DFT results

Calculations on C2 Cs2 Pd1 in P-3m1 (at p = 1 GPa) with DFT (PBE) yield a lattice parameter a of 5.627 Å, a c-axis lattice parameter of 5.291 Å, a density ρ of 4.535 g/cm³, an average nearest-neighbor distance of 2.229 Å, a smallest first-neighbour distance of palladium of 2.011 Å and a maximum first-shell bond length around palladium of 2.011 Å. As measured, C2 Cs2 Pd1 (P-3m1) at ambient pressure has a = 5.633 Å (X-ray powder diffraction).
With DFT (PBE), we obtain for N3 Nb1 Ti2 in Immm ((100) plane strained biaxially by +2%) a lattice parameter a of 2.998 Å, a cell length b of 4.399 Å, a c-axis lattice parameter of 9.353 Å, a density ρ of 6.210 g/cm³, an average nearest-neighbor distance of 2.141 Å and a smallest first-neighbour distance of nitrogen of 2.125 Å.
With r2SCAN meta-GGA, we obtain for ordered W0.5Mo0.5N in P3m1 ((0001) plane strained biaxially by +1%) a lattice parameter a of 2.876 Å, a c-axis lattice parameter of 22.89 Å, a density ρ of 12.46 g/cm³, an average nearest-neighbor distance of 2.166 Å, a smallest first-neighbour distance of nitrogen of 2.133 Å and a maximum first-shell bond length around nitrogen of 2.265 Å.
Calculations on Al2 As3 Ga1 in P3m1 ((11-20) plane strained biaxially by -1%) with r2SCAN meta-GGA yield a lattice parameter a of 3.989 Å, a c-axis lattice parameter of 19.45 Å, a density ρ of 4.285 g/cm³, an average nearest-neighbor distance of 2.438 Å, a smallest first-neighbour distance of gallium of 2.439 Å and a maximum first-shell bond length around gallium of 2.454 Å.
Calculations on Cu1 Na3 O3 in P42/mnm ((110) plane strained biaxially by +0.75%) with DFT (PBEsol) yield a lattice parameter a of 9.180 Å, a c-axis lattice parameter of 4.469 Å, a density ρ of 3.184 g/cm³, an average nearest-neighbor distance of 2.016 Å, a smallest first-neighbour distance of copper of 1.825 Å and a maximum first-shell bond length around copper of 1.878 Å.
With DFT (PBE), we obtain for Al1 Cu2 In1 O4 in Imm2 ((100) plane strained biaxially by +1%) a lattice parameter a of 3.076 Å, a cell length b of 23.25 Å, a c-axis lattice parameter of 5.538 Å, a density ρ of 5.584 g/cm³, an average nearest-neighbor distance of 1.926 Å and a smallest first-neighbour distance of aluminum of 1.941 Å.
Calculations on Ga3 Gd1 O6 in Cm ((001) plane strained biaxially by +3.6%) with DFT (PBE) yield a lattice parameter a of 13.37 Å, a cell length b of 3.385 Å, a c-axis lattice parameter of 6.021 Å, a density ρ of 5.780 g/cm³, an average nearest-neighbor distance of 1.937 Å and a smallest first-neighbour distance of oxygen of 1.829 Å.
Calculations on O3 W1 in Pbca (ε_[001] = -1%, uniaxial) with DFT (PBE) yield a lattice parameter a of 7.609 Å, a cell length b of 7.852 Å, a c-axis lattice parameter of 7.640 Å, a density ρ of 6.747 g/cm³, an average nearest-neighbor distance of 1.810 Å and a smallest first-neighbour distance of oxygen of 1.784 Å. Experiment gives unstrained O3 W1 (P21/c) a density of 7.16 g/cm³ (specific gravity).